At the PET-OMat-S (machine-learned potential) level, Hf2Zr2AuCu (space group C2/m) (-1.5% biaxial strain in the (010) plane) shows an average volume per atom of 20 Å³ per atom.
At the LDA level, ordered AlP₀.₅As₀.₅ (space group P3m1) (biaxial ε∥ = -2%, (0001) plane) shows an E_strained − E_unstrained of 9.799 meV per atom and an average of the two in-plane principal stresses (tension taken as positive) of -3.803 GPa.
According to GLLB-SC, Li₂O (space group Fm3̄m) (at a pressure of 1.5 GPa) has a hole effective mass (harmonic mean over directions) of 1.270 mₑ.
According to PBE, Ga₂AlPAs₂ (space group Imm2) (biaxial ε∥ = -1%, (001) plane) has a lowest q = 0 optical phonon frequency ν_opt (minus sign if imaginary) of 78.20 1/cm.
According to SevenNet-l3i5 (machine-learned potential), Nb₂O₅ (space group Pbam) has an average volume per atom of 19 Å³ per atom. In the lab, Nb2O5 (C2/c) shows a volume of 11.91 Å³/atom (diffraction).
At the PBEsol level, Ag₂GeO₂ (space group C2/c) (+2% [001] uniaxial strain) shows a cell parameter a of 8.074 Å, a unit cell dimension b of 8.519 Å, a unit cell dimension c of 5.640 Å, a mass density of 6.987 g/cc, a ⟨dNN⟩ of 1.994 Å and a shortest O–X distance (X in the first shell) of 1.919 Å.
At the PBE level, C15 NaAu₂ (biaxial ε∥ = -1%, (001) plane) shows a mass density of 11.15 g/cc, a ⟨dNN⟩ of 2.941 Å, a shortest Na–X distance (X in the first shell) of 3.266 Å, a maximum first-shell Na–neighbour separation r_max of 3.430 Å and an out-of-plane strain normal to (001) of 1.228 %.
According to LDA, Li₈VO₆ (space group R3̄) has a largest on-site spin moment of 0.854 μB.